[optB86b-vdW] Lu5Si3 in P63/mcm: lattice parameter a = 8.172 Å, unit-cell edge length c = 6.095 Å; vs experiment: a = 8.2, c = 6.142 Å (diffraction)
[BEEF-vdW] pyrite-type SiP2 in Pa-3: V/N = 16 A^3/atom; vs experiment: volume = 15.28 Å³/atom (diffraction)
[rev-vdW-DF2] CoP₂ in P2₁/c: V/N = 13 A^3/atom
[DFT-r2SCAN] CeTe3 in Cmcm: formation energy per atom = -1.2 eV atom⁻¹
[DFT-PBE] CsCl-type CsBr: V/N = 42 A^3/atom
[AM05] LuIr2 in Fd-3m: lattice parameter a = 7.418 Å; vs experiment: a = 7.46 Å (diffraction)
[PBE0] KAg₂SbS₃ in P1̄: formation energy per atom = -0.5 eV atom⁻¹
[optB88-vdW] RbAg₂SbS₄ in P3₂21: theoretical bandgap energy = 0.5 eV
[PBE0] CsGdCdSe₃ in Cmcm: local spin moment on Gd = 7.01 Bohr magnetons
[r2SCAN+D4] CsSbS₂ in P2₁/c: V/N = 33 A^3/atom; vs experiment: volume = 32.64 Å³/atom (diffraction)
[PBE+D3] CaCl2-type CaBr₂: V/N = 32 A^3/atom; vs experiment: volume = 32.74 Å³/atom (diffraction)
[DFT-PBEsol] TlInP₂Se₆ in P1̄: lattice parameter a = 6.434 Å, unit-cell edge length b = 7.572 Å, unit-cell edge length c = 12.063 Å, angle between the b and c axes = 100.77 degrees, angle between the a and c axes = 93.63 degrees, unit cell angle ∠(a, b) = 113.22 degrees
[r2SCAN+D4] cubic perovskite CsCaCl₃ in Pm3̄m: lattice parameter a = 5.392 Å; vs experiment: a = 5.396 Å (perovskite)
[vdW-DF2] lacunar spinel GaNb₄S₈: lattice parameter a = 10.319 Å; vs experiment: a = 9.987 Å (50 K, diffraction)
[B3LYP] scheelite-type EuWO₄: ε_∞ = 3.76; vs experiment: electronic permittivity = 3.24 (scheelite type)
[BLYP] EuRu4Sb12 in Im-3: lattice parameter a = 9.604 Å; vs experiment: a = 9.282 Å (filled skutterudite)